Ca(SH)2 (space group Pnnm) / r2SCAN / bulk elastic modulus: 30 GPa
NaCrSi2O6 (space group C2/c) / r2SCAN+U / bulk elastic modulus: 133 GPa; vs measured: bulk modulus 127.5 GPa (single crystal, single-crystal X-ray P-V data to 9.28 GPa)
CaV3O6 (space group P21/c) / r2SCAN+U / bulk elastic modulus: 170 GPa
manganese vanadium oxide Mn₂V₃O₈ (space group #29) / r2SCAN+U / bulk elastic modulus: 139 GPa
Dy3CrS6 (space group Pnnm) / r2SCAN / bulk elastic modulus: 93 GPa
half-Heusler LiCaP / r2SCAN / bulk elastic modulus: 44 GPa
Ti4Ir3 (space group P-1) / r2SCAN / bulk elastic modulus: 221 GPa
beta-gallium(III) selenide (space group #9) / r2SCAN+rVV10 / bulk elastic modulus: 38 GPa; vs measured: bulk modulus 51 GPa (powder, high-pressure X-ray diffraction)
intermetallic VW₃ (space group #225) / r2SCAN / bulk elastic modulus: 291 GPa
manganese germanide Mn₈Ge (space group #139) / r2SCAN / bulk elastic modulus: 79 GPa
lithium mercury gallium sulfide LiHg₂GaS₄ (space group #121) / r2SCAN+rVV10 / bulk elastic modulus: 54 GPa
eta-carbide Mo₄Co₂C / PBEsol / bulk elastic modulus: 298 GPa
fergusonite yttrium niobate (space group #15) / r2SCAN / bulk elastic modulus: 150 GPa
intermetallic TaGaAl₂ (space group #139) / r2SCAN / bulk elastic modulus: 145 GPa
Nb₂BS MAX phase / r2SCAN / bulk elastic modulus: 191 GPa
orthorhombic distrontium silicide / r2SCAN+rVV10 / bulk elastic modulus: 32 GPa
thorium bismuth nitride Th₃Bi₂N₂ (space group #12) / r2SCAN / bulk elastic modulus: 84 GPa
YIn(AsO₄)₂ (space group #119) / r2SCAN / bulk elastic modulus: 142 GPa
lutetium cobalt iodide Lu₂Co₂I (space group #194) / r2SCAN / bulk elastic modulus: 61 GPa
K2NiF4-type calcium orthogermanate / r2SCAN / bulk elastic modulus: 155 GPa
CaHoNi2As2 (space group P63/mmc) / r2SCAN / bulk elastic modulus: 97 GPa
calcium lanthanum antimonide Ca₃LaSb₃ (space group #198) / r2SCAN+rVV10 / bulk elastic modulus: 46 GPa
Heusler Cu₂MnSn / PBEsol / bulk elastic modulus: 122 GPa
ilmenite nickel titanate / r2SCAN / bulk elastic modulus: 202 GPa
Hf2CN (space group R-3m) / r2SCAN / bulk elastic modulus: 264 GPa
P4O3S6 (space group P21/m) / r2SCAN+D4 / bulk elastic modulus: 11 GPa
CuCrS2 (space group R3m) / r2SCAN / bulk elastic modulus: 101 GPa
Li₃SeF (space group #221) / r2SCAN / bulk elastic modulus: 51 GPa
scandium titanium nitride ScTi₃N₄ (space group #65) / r2SCAN / bulk elastic modulus: 274 GPa
copper magnesium gallium sulfide CuMg₂GaS₄ (space group #121) / r2SCAN / bulk elastic modulus: 70 GPa
C15 YRh₂ / r2SCAN / bulk elastic modulus: 167 GPa
cobalt tin sulfide Co₂Sn₃S₃ (space group #148) / r2SCAN / bulk elastic modulus: 99 GPa